First-principles data

Task: estimate the r2SCAN meta-GGA result for Ti3TaZn2 (P-3m1).
Answer: volume 16 Å³ per atom

Q: What does r2SCAN meta-GGA give for hexagonal Ga₂S₃?
A: The volume is 22 Å³ per atom.
When Ga2S3 (Cc) is measured, the volume is 21.34 Å³/atom (294 K, diffraction).

Q: What does PET-OMat-S (machine-learned potential) give for O1 Sc3 Y1 (Pm-3m, No. 221) (at 0.5 GPa)?
A: The volume is 20 Å³ per atom.

Q: What does r2SCAN+D3(BJ) give for Te2 Ti1 (P6₃mc, No. 186) (+3% biaxial strain in the (0001) plane)?
A: The volume is 29 Å³ per atom.
In the lab, unstrained Te2 Ti1 (P-3m1) shows a volume of 26.76 Å³/atom (diffraction).

Task: estimate the BEEF-vdW result for Al2 Bi1 P1 Te4 (P2/m, No. 10).
Answer: volume 28 Å³ per atom

Task: estimate the HSE06 hybrid DFT result for Ag1 Ru2 W1 (Ama2, No. 40).
Answer: volume 15 Å³ per atom

Task: estimate the DFT-LDA result for Al2Si (P-3m1).
Answer: volume 18 Å³ per atom

Task: estimate the r2SCAN meta-GGA result for Ag1 Au1 Cs2 S4 Ti1 (C222, No. 21) (at 2 GPa).
Answer: volume 26 Å³ per atom

Q: What does Stillinger-Weber (force field) give for Cd5 S3 Se1 Te1 (R3m, No. 160)?
A: The volume is 27 Å³ per atom.

Q: What does PBE0 give for InB4NAs4 (R3m) (+1.2% biaxial strain in the (10-10) plane)?
A: The volume is 14 Å³ per atom.

Q: What does vdW-DF2 give for Cu?
A: The volume is 13 Å³ per atom.
Measurements on Cu (Fm-3m) find a volume of 11.79 Å³/atom (293 K, diffraction).

Q: What does GGA-PBEsol give for Mg2 S1 Se4 Zn3 (R3m, No. 160)?
A: The volume is 23 Å³ per atom.